First-principles data

r²SCAN run on osbornite (titanium nitride), (001) in-plane biaxial strain of -4.5% finished: cell volume per atom = 8.9 A^3/atom [expt.: unstrained TiN (Fm-3m): volume = 9.51 Å³/atom (diffraction)]
PET-OMat-S (machine-learned potential) run on orthorhombic OsPt2 (Immm) (remark: without LO-TO splitting) finished: top zone-centre optical mode = 168 cm⁻¹
PET-OMat-S (machine-learned potential) run on tetragonal CaTa2O6 (calcium metatantalate) (P42/mnm) finished: wavenumber of the lowest-lying optical phonon at the Brillouin zone centre (negative if imaginary) = 41.21 cm⁻¹
PET-OMAD-S (machine-learned potential) run on orthorhombic ordered NbAs0.5P0.5 (Imm2) finished: cell volume per atom = 16.4 A^3/atom
PW91 run on ScCl3 (scandium chloride), two-dimensional crystal finished: ionization energy = 8.03 eV
LDA run on cubic cadmium telluride (remark: doubtful: it includes the strain energy of another functional's geometry) finished: E − E_WZ = -4.32 meV/atom
HSE06@PBE run on trigonal ordered W0.5Mo0.5SSe (P3m1), (0001) in-plane biaxial strain of +1% finished: calculated band gap = 0.81 eV [expt.: W0.5Mo0.5SSe (alloy, P63/mmc): optical gap = 1.74 eV (nanostructure, UV-Vis absorbance)]
GLLB-SC run on monoclinic ZrGeSiO6 (P2) finished: conduction-band effective mass = 0.86 mₑ
GGA-PBEsol run on trigonal ordered Mg0.5Zn0.5S0.75Se0.25 (P3m1) finished: calculated E_g (direct) = 1.901 eV
GGA-PBEsol run on HfSeTe, two-dimensional crystal finished: density of electronic states g(E) within roughly 0.2 eV on either side of the Fermi level = 0.244 states/eV per atom
GGA-PBE run on tetragonal Hf2CN (P4/mmm) finished: direction-averaged ρλ = 11.32 10⁻¹⁶ Ω m², ab-plane ρ × λ = 11.62 10⁻¹⁶ Ω m², bulk resistivity × MFP, c direction = 10.78 10⁻¹⁶ Ω m², VRH Poisson's ratio = 0.196, polycrystalline longitudinal sound velocity = 6.280 km/s, aggregate shear-wave velocity V_S = 3.862 km/s
r²SCAN run on HgS (F-43m), on the lattice of HgSe (remark: doubtful; without LO-TO splitting) finished: top zone-centre optical mode = 100 cm⁻¹ [expt.: HgS (F-43m): highest zone-centre phonon = 177 cm⁻¹ (film, optical spectra)]